Within PBEsol, RbGeCl3 in Amm2 (remark: doubtful: two programs disagree under PBEsol) is found to have a calculated lowest direct bandgap of 0.706 eV. Experimentally, RbGeCl3 (P21/m) has an optical gap of 3.9 eV (powder, UV-visible absorption edge).
Within HSE06, BAl₄PSb₄ in R3m, no. 160 (remark: doubtful) is found to have a calculated lowest direct bandgap of 0.401 eV.
SnGa₄S₇ in Pc, no. 7 was studied in HSE06, where its calculated lowest direct bandgap equals 3.498 eV. Experimentally, it has a band gap of 3.1 eV (monoclinic).
Within MN12-SX, Fr₂PtF₆ in Fm3̄m, no. 225 is found to have a calculated lowest direct bandgap of 5.509 eV and a median photon energy hν for optical transitions of 15.12 eV.
Within r2SCAN+rVV10, CSe₂ in C2/c, no. 15 is found to have a calculated lowest direct bandgap of 2.120 eV.
Sr₂PdH₄ in I4/mmm, no. 139 was studied in evGW0@r2SCAN, where its calculated lowest direct bandgap equals 1.730 eV.
RbLiMoO₄ in P31c, no. 159 (+0.5% biaxial strain in the (0001) plane) was studied in HSE06, where its calculated lowest direct bandgap equals 6.266 eV, its strain energy per atom equals 0.009 meV per atom and its direction-averaged in-plane stress σip (positive for tension) equals 0.222 GPa.
Within PBE0, Sb₂S₃ in R3̄c, no. 167 (on the lattice of Sb2Se3) is found to have a calculated lowest direct bandgap of 2.377 eV. As measured, unstrained Sb2S3 (Pnma) has a smallest direct gap of 1.72 eV (single crystal, direct, optical absorption).
PdPbCl6 in R-3m was studied in HSE06, where its calculated lowest direct bandgap equals 1.610 eV.
Within rev-vdW-DF2, ordered W₀.₅Mo₀.₅Se₀.₂₅Te₁.₇₅ in Cm, no. 8 (+2% biaxial strain in the (100) plane) is found to have a calculated lowest direct bandgap of 0.765 eV.
La₂CdPtO₆ in R3̄, no. 148 (+2.4% uniaxial strain along [1-100], other dimensions held) was studied in HSE06, where its calculated lowest direct bandgap equals 3.339 eV, its strain energy per atom equals 4.960 meV per atom and its longitudinal stress in uniaxial tension (+) or compression (−) equals 5.055 GPa.
Within PBE0, C₅₀H₄₈N₆S₂ in P1̄, no. 2 is found to have a calculated lowest direct bandgap of 1.908 eV.